{"compound": "AgZn2InSe4", "space_group": "I-42m", "method": "DFT (PBEsol)", "volume [Å³ per atom]": 25}
{"compound": "yttrium tantalate", "space_group": "I-4m2", "system": "+0.8% (001) biaxial strain", "measured": "unstrained YTaO4 (P2/c): volume 12.21 Å³/atom (diffraction)", "method": "DFT (r2SCAN)", "volume [Å³ per atom]": 15}
{"compound": "InGaAs2", "space_group": "Cm", "method": "MACE-MPA-0 (machine-learned potential)", "volume [Å³ per atom]": 27}
{"compound": "ordered NiSi0.25Ge0.75", "space_group": "Cm", "system": "-1.6% [100] uniaxial strain", "method": "PET-OMat-S (machine-learned potential)", "volume [Å³ per atom]": 13}